Benchmark for Pb5(PO4)3I (P63/m)

Volume: calculated: r²SCAN 16.1 Å³/atom | lab: 15.16 Å³/atom (diffraction)